First-principles data

monoclinic Bi₂Te₃ (dibismuth tritelluride) (space group Cm, monoclinic) by r²SCAN+D3(BJ) → theoretical energy band gap 0.59 eV [experiment: Bi2Te3 (rhombohedral tetradymite, R-3m): band gap 0.17 eV]
Hf2In5, (100) film, about 10 Å thick, with Zn for the outermost In by HSE12 → theoretical energy band gap 0.00 eV
BeHgZn3Te5 (space group Imm2), (100) surface, 8.5 Å film by N12 → theoretical energy band gap 1.28 eV
hexagonal MoRu₄Co (space group P6̄m2, hexagonal) by r²SCAN+rVV10 → theoretical energy band gap 0.00 eV
tetragonal Mg₄LaIr₂ (space group P4₂/mnm, tetragonal), (100) face, film thickness 12.6 Å by HSE → theoretical energy band gap 0.00 eV
orthorhombic Zr₂Nb₃MoN₆ (space group Amm2, orthorhombic) by GGA-PBEsol → theoretical energy band gap 0.00 eV
rhombohedral Li₂MgZnN₂ (space group R3m, rhombohedral), (112̄0) face, film thickness 3.5 Å by SCAN+rVV10 → theoretical energy band gap 1.02 eV
monoclinic Rb₂SrZn₂SeS₃ (space group Cm, monoclinic) by WC → theoretical energy band gap 2.02 eV
stetindite (cerium(IV) orthosilicate), (110) face, film thickness 4.9 Å by mTASK → theoretical energy band gap 2.10 eV
rhombohedral IrF₃ (iridium(III) fluoride) (space group R3̄c, rhombohedral), (112̄0) face, film thickness 4.9 Å by r²SCAN+SOC → theoretical energy band gap 0.66 eV
rhombohedral RbNaHg₂Br₆ (space group R3̄, rhombohedral), (112̄0) face, film thickness 10.7 Å by GGA-PBEsol (remark: doubtful: the cells may differ in a second way, such as a distortion that only some of them made, so their differences needn't come from the stated change) → theoretical energy band gap 2.64 eV
tetragonal RhPd₄Ni₄ (space group I4/mmm, tetragonal) by HSE → theoretical energy band gap 0.00 eV